First-principles data

[DFT (PBE)] BiMn2VO7 (Cm), +1% biaxial strain in the (001) plane: atomic volume = 12.7 Å³ per atom
[DFT (PBEsol)] Ba3GeSe4 (P4/mmm): formation energy = -1.47 eV per atom
[DFT-LDA] SnO2 (R32): calculated band gap = 1.92 eV; vs observed: SnO2 (tetragonal): band gap 3.6 eV (bulk value)
[GW (G0W0@PBEsol)] naquite (iron monosilicide), biaxial ε∥ = -0.8%, (001) plane: calculated band gap = 0.21 eV; vs observed: unstrained FeSi (P213): band gap 0.06 eV (electrical transport)
[MACE-MPA-0 (machine-learned potential)] PdAuAg6 (P4/mmm), biaxial ε∥ = -0.8%, (001) plane: strain energy per atom = 0.662 meV atom⁻¹, mean in-plane stress σ∥ (positive = tensile) = -0.761 GPa
[PBE+D3(BJ)] SnZnO2 (P21/m): lowest optical phonon frequency at Γ (imaginary shown as negative) = 64.57 1/cm
[PET-OMat-S (machine-learned potential)] Ga5PAs4 (R3m): atomic volume = 23.2 Å³ per atom
[DFT (PBEsol)] Y3Sc2In3N8 (Cm), biaxial ε∥ = +3%, (010) plane: strain energy per atom = 25.49 meV atom⁻¹, mean in-plane stress σ∥ (positive = tensile) = 10.31 GPa
[DFT (PBE)] Ta3VC4 (P2_1/m), biaxial ε∥ = -1%, (001) plane: electronic density of states near the Fermi level (within about 0.4 eV) = 0.372 states/eV per atom
[vdW-DF2] gallium selenide (GaSe), two-dimensional (2D) nanosheet, biaxially strained in plane by +0.75%: strain energy per atom = 0.812 meV atom⁻¹, mean in-plane 2D stress (positive = tensile) = 0.535 N/m
[DFT (PBE)] NbMoS4, two-dimensional (2D) nanosheet, biaxially strained in plane by -2%: mean NN distance = 2.420 Å, out-of-plane distance between the outermost atoms = 3.171 Å, shortest Nb–neighbor distance in the first coordination shell = 2.442 Å, longest Nb bond length in the first coordination shell = 2.461 Å
[DFT-LDA] YZn3PAs2 (P-6m2): formation energy = -0.30 eV per atom
[DFT (PBE)] t-zirconium dioxide, [001] axis strained uniaxially by +1%: average electron effective mass = 0.82 mₑ
[HSE06 hybrid DFT] ScInN2 (R-3m): calculated band gap = 2.16 eV
[PET-OMat-S (machine-learned potential)] LiBeAs (P4/nmm): formation energy = -0.49 eV per atom
[DFT (PBE)] WMoGeSi3 (Amm2), [010] axis strained uniaxially by -2.25%: longest Ge bond length in the first coordination shell = 2.683 Å, mean transverse strain ε_trans = 0.342 %
[DFT (PBEsol)] Hf2SnSiO8 (Pm): cell length a = 4.630 Å, lattice constant b = 3.101 Å, unit cell dimension c = 9.335 Å, mass density = 7.829 g/cc, mean NN distance = 1.946 Å, conventional unit cell angle β = 91.13 degrees
[DFT (PBEsol)] TaWMo2C4 (P-6m2), +3% uniaxial strain along [1-100], other dimensions held: mean NN distance = 2.108 Å, shortest Mo–neighbor distance in the first coordination shell = 2.106 Å, longest Mo bond length in the first coordination shell = 2.166 Å
[r2SCAN meta-GGA] VHfCN (P4/mmm), with the lattice vectors of TiHfCN (remark: doubtful): max. atomic spin moment ms = 1.597 Bohr magnetons
[DFT-LDA] TaSiC2 (P6_3mc): atomic volume = 11.9 Å³ per atom
[r2SCAN meta-GGA] W2Mo2GeSi7 (Pm) (remark: doubtful: it includes the strain energy of another functional's geometry): formation energy = -0.33 eV per atom
[DFT (PBEsol)] SnGe (P6_3/mmc): atomic volume = 23.4 Å³ per atom
[DFT (PBE)] Ge13Sn3 (Cm): electronic density of states near the Fermi level (within about 0.4 eV) = 0.085 states/eV per atom
[MACE-MPA-0 (machine-learned potential)] LAO (LaAlO3) (Cm): formation energy = -3.25 eV per atom; vs observed: LaAlO3 (perovskite, R-3c): formation enthalpy -1801.6 kJ/mol (298 K)